Calculated properties

With PBEsol, we obtain for Sc3Ru2Pt (P4/mmm) a cell volume per atom of 16.3 Å³ per atom.

With r2SCAN, we obtain for Zn3SeTe2 (C2/c) a cell volume per atom of 22.6 Å³ per atom.

With r2SCAN, we obtain for In3AlP2Sb2 (Cm) a cell volume per atom of 28.6 Å³ per atom.

Calculations on SrPtMnGe2 (I-4m2) with MACE-MPA-0 (machine-learned potential) yield a cell volume per atom of 19.9 Å³ per atom.

Calculations on Mn3Au5 (Cmmm) (at 6 GPa) with HSE06 yield a cell volume per atom of 16.5 Å³ per atom.

Calculations on BiNbO4 (C2/c) (+1.5% biaxial strain in the (010) plane) with PBEsol yield a cell volume per atom of 13.2 Å³ per atom. When unstrained BiNbO4 (P-1) is measured, the volume is 13.55 Å³/atom (diffraction).

With r2SCAN, we obtain for Pb2Zn3SeTe4 (Immm) a cell volume per atom of 27.3 Å³ per atom.

With PBEsol, we obtain for ZrPd6Bi (P4/mmm) a cell volume per atom of 16.2 Å³ per atom.

Calculations on MgZrPd (P-62m) with SevenNet-l3i5 (machine-learned potential) yield a cell volume per atom of 19.3 Å³ per atom.

With rMS-RPBEl, we obtain for MgCdHgS3 (C222) a cell volume per atom of 25.4 Å³ per atom.

With PBEsol, we obtain for Ag3Mn3VS8 (R-3m) (-0.75% biaxial strain in the (0001) plane) a cell volume per atom of 16.8 Å³ per atom.

With PET-MAD-S 1.6 (machine-learned potential), we obtain for Si5GeSn4 (R3m) a cell volume per atom of 26.1 Å³ per atom.

Calculations on K2ThCu2S4 (C2/m) with PBEsol yield a cell volume per atom of 22.4 Å³ per atom.

With SOGGA, we obtain for Ge4SnO5 (I4) a cell volume per atom of 13.9 Å³ per atom.

Calculations on CdSnSSe (Pmm2) with LDA yield a cell volume per atom of 22.4 Å³ per atom.

With r²SCAN+D3(BJ), we obtain for Ti2Mo2C3 (R-3m) a cell volume per atom of 11.3 Å³ per atom.